Simulation summary

Formula; Symmetry; Case; observed; Method; Calculated largest energy gap near the Fermi level [eV]; Calculated gap between the highest occupied and lowest unoccupied levels [eV]
lanthanum molybdenum oxide La₂MoO₆; I4₁/acd; -; optical gap 3.65 eV (at an unstated temperature, by reflection spectroscopy, on a powder); HSE06; 4.009; 4.009
Zn3Al2Zr3N8; Cm; P substituting for N (site 5 of 6), 1 in 16; -; GW (G₀W₀@r2SCAN); 2.182; 2.182